Calculated properties

formula & symmetry & case & measured & theory & remark & result \\
\hline
WSb2Se5 & P21/c & - & - & r2SCAN+rVV10 & - & volume 25.5 Å³/atom \\
MnScMoO4 & Imma, No. 74 & - & - & r2SCAN+U & - & energy of formation -2.69 eV/atom \\
HfTe2 & P6_3mc, No. 186 & - & - & r2SCAN+rVV10 & - & density 7.66 g/cm³; energy above competing phases 7 meV/atom; cohesive energy 4.87 eV/atom; states at Fermi level 0.14 per eV per atom \\
Ba3YInSb4 & Pnnm, No. 58 & - & - & r²SCAN & - & volume 38.4 Å³/atom \\
RuPd3P5 & Cc & - & - & r2SCAN+rVV10 & - & volume 15.6 Å³/atom \\
Zr4MnRuO & F-43m, No. 216 & - & - & r²SCAN & - & bulk modulus 134 GPa \\
IrI2Br2 & C2/m, No. 12 & - & - & r2SCAN+rVV10 & - & calculated band gap 0.40 eV \\
CaMnSiO5 & C2/c, No. 15 & - & - & r2SCAN+U & - & energy of formation -2.79 eV/atom \\
GeW2O7 & P21/c & - & - & r2SCAN+U+rVV10 & - & volume 10.8 Å³/atom \\
Sr8Ni4O15 & C2/m & - & - & r²SCAN & - & density 5.51 g/cm³; energy above competing phases 24 meV/atom; cohesive energy 5.06 eV/atom; states at Fermi level 0.13 per eV per atom \\
CuFeGaRhO5 & P3m1 & - & - & HSE06+D3 & - & energy of formation -1.31 eV/atom \\
Be4As2Te & P4_2/nmc, No. 137 & - & - & HSE06 & - & calculated least direct gap 1.23 eV \\
Gd2PdAuSe5 & P-1, No. 2 & - & - & r2SCAN+rVV10 & the magnetic order is undecided & net moment 0.00 μB/atom \\
Zn3CoTe5 & Pmma, No. 51 & - & - & r2SCAN+rVV10 & - & density 6.32 g/cm³; energy above competing phases 112 meV/atom; cohesive energy 2.81 eV/atom; states at Fermi level 0.23 per eV per atom \\
ScAu2Al & Fm-3m & - & - & r²SCAN & - & volume 17.6 Å³/atom \\
Au2UTe6 & P4/nmm, No. 129 & - & - & r2SCAN+rVV10 & - & net moment 0.00 μB/atom \\
Au4MoO4 & P21/c & - & - & r²SCAN & - & energy of formation -0.91 eV/atom \\
Ni5Mn4Al6Ge3O24 & C2/m, No. 12 & - & - & r²SCAN & - & volume 10.0 Å³/atom \\
Hf2NbO6 & P2_1/c, No. 14 & - & - & r²SCAN & - & density 8.16 g/cm³; energy above competing phases 69 meV/atom; cohesive energy 7.42 eV/atom \\
MnFe5 & P6/mmm & - & - & r²SCAN & - & density 6.74 g/cm³; energy above competing phases 313 meV/atom; cohesive energy 4.11 eV/atom; states at Fermi level 1.03 per eV per atom \\
Mo5O14 & P2/m, No. 10 & - & - & r2SCAN+U & - & energy of formation -1.91 eV/atom \\
gurimite (Ba3V2O8) & - & - & volume = 15.88 Å³/atom (diffraction) & r²SCAN & - & volume 15.9 Å³/atom \\
La2Si2O7 & C2/m, No. 12 & - & - & r²SCAN & - & net moment 0.00 μB/atom \\
CdAl3Sb5 & P1, No. 1 & - & - & r2SCAN+rVV10 & - & energy of formation -0.01 eV/atom \\
Ga2TaSe5 & P-1, No. 2 & - & - & r2SCAN+rVV10 & - & volume 24.1 Å³/atom \\
Ti4Fe3RuRh3Sn4 & P-43m, No. 215 & - & - & r²SCAN & - & energy of formation -0.49 eV/atom \\
Y5P4 & I4/m, No. 87 & - & - & HSE06 & - & volume 24.6 Å³/atom \\
Mg5CrAs4 & P3m1, No. 156 & - & - & r2SCAN+rVV10 & - & largest atomic moment 3.27 μB; magnetisation 0.01 T; size of the spin polarisation at Fermi level 15 % \\
ZrNiAg2 & Cmcm, No. 63 & compare: mixture & - & BEEF-vdW & - & formation energy in BEEF-vdW -0.215 eV per atom; spread of the formation energy over BEEF-vdW's ensemble 0.045 eV per atom; spread of the energy above the mixture of its competing phases 20 meV per atom; share of the ensemble in which it lies below the mixture of its competing phases 18 % \\
TiAuP & I4/mmm & - & - & r2SCAN+rVV10 & - & density 8.86 g/cm³; energy above competing phases 364 meV/atom; cohesive energy 4.62 eV/atom; states at Fermi level 0.66 per eV per atom \\
Fe2Ir4ZnAl & P4/mmm & (112) surface & - & r²SCAN & - & surface energy 2.46 J/m2 \\
ScZr2N3I2 & R3m, No. 160 & - & - & r2SCAN+rVV10 & - & volume 19.0 Å³/atom \\